1. LaMn2Li3 in P6/mmm, +2.4% uniaxial strain along [1-100]: GGA-PBEsol mean transverse strain -0.754 %
2. ordered GaP0.5As0.5 in Cm, uniaxial strain ε = -1.5% along [100]: GFN1-xTB (tight binding) energy relative to the unstrained cell 1.493 meV/atom, uniaxial stress, positive in tension -1.384 GPa
3. ordered Ga0.5Al1.5O3 in Cm, +2% equibiaxial strain in (100): GGA-PBE longest distance from Ga to its first shell of neighbours 2.126 Å, strain normal to the (100) plane -2.160 %
4. FeMgO3 in R-3: rev-vdW-DF2 net moment 0.40 μB/atom
5. BaS2Sn in R-3m: DFT-LDA computed band gap 1.15 eV; vs experimental value: BaS2Sn (monoclinic, P21/c): band gap 2.4 eV
6. PdSe4W in P2/m: rev-vdW-DF2 density 7.901 g/cm³, mean distance to the nearest neighbour 2.532 Å, lattice constant a 5.589 Å, lattice constant b 3.507 Å, lattice constant c 6.506 Å, β of the conventional cell 92.55 °
7. LuNbSe4, two-dimensional structure, uniaxial ΔL/L0 = -0.75% along the in-plane direction orthogonal to a shortest lattice vector: GGA-PBE density of states within about 0.2 eV of the Fermi level 0.159 states/eV per atom, energy relative to the unstrained cell 0.440 meV/atom, uniaxial stress, positive in tension -0.404 N/m
8. TaNbCN in P3m1: PW91 computed band gap 0.00 eV
9. Sn2Ge2SSe3 in Pm, +1.5% shear strain between [001] and [100]: B3LYP computed band gap 1.78 eV
10. CrVO4-type iron phosphate, nonmagnetic calculation: DFT-LDA density of states within about 0.4 eV of the Fermi level 0.870 states/eV per atom, energy relative to the ferromagnetic start 366.7 meV per Fe atom
11. Pb2Ge5Si5 in P3m1, -1.6% biaxial strain in the (0001) plane: MACE-MPA-0 (machine-learned potential) energy relative to the unstrained cell 4.681 meV/atom, mean in-plane stress, positive in tension -1.902 GPa
12. cubic perovskite lead metastannate, Pmmm initial structure: GGA-PBE (remark: doubtful) computed band gap 1.04 eV; vs experimental value: PbSnO3 (Fd-3m): band gap 2.8 eV (powder, UV-vis diffuse reflectance)
13. Al2InP3 in P3m1: r²SCAN computed band gap 1.58 eV
14. AlN3Sc2 in Immm: GGA-PBEsol (remark: without LO-TO splitting) top optical phonon 624 cm-1
15. Ti2WCN2 in Imm2: MS2 density of states within about 0.2 eV of the Fermi level 0.380 states/eV per atom
16. NbO8Ti2V in Pmmm: GGA-PBEsol net moment 0.13 μB/atom
17. MgO6Zn5 in P-3m1, uniaxial strain ε = -2% along [11-20]: GGA-PBE mean transverse strain 0.636 %
18. Al3IrRh2 in C2/m, -3.6% biaxial strain parallel to (001), zero out-of-plane strain: PET-OMat-S (machine-learned potential) energy relative to the unstrained cell 58.60 meV/atom, mean in-plane stress, positive in tension -21.27 GPa
19. TiIn in P-6m2: GGA-PBE volume 20.2 Å³/atom
20. Pt in Fm-3m: AM05 density of states at the Fermi level 1.951 states/eV per atom, mean Fermi velocity 4.256 10⁵ m/s, elastic constant C11 348.8 GPa, elastic constant C12 257.7 GPa; vs experimental value: C11 346.7 GPa (cubic, single crystal), C12 250.7 GPa (fcc, 298 K)
21. Ga4O8Sn in C2/m: GGA-PBEsol hole mass (harmonic mean over directions) 2.873 m_e
22. Al2NP in P3m1, +2% biaxial strain parallel to (0001), zero out-of-plane strain: r²SCAN energy relative to the unstrained cell 9.972 meV/atom, mean in-plane stress, positive in tension 5.250 GPa
23. PdSi2Ti in Pmc2_1, +0.5% equibiaxial strain in (100): GGA-PBEsol longest distance from Pd to its first shell of neighbours 2.800 Å, strain normal to the (100) plane -0.620 %
24. tin(IV) fluoride in I4/mmm: r²SCAN+D3(BJ) lattice constant a 4.072 Å, lattice constant c 7.702 Å, density 5.063 g/cm³, mean distance to the nearest neighbour 1.954 Å, longest distance from F to its first shell of neighbours 2.036 Å; vs experimental value: a = 4.048, c = 7.93 Å (SnF4 type), density 4.78 g/cm³ (tetragonal, 298 K)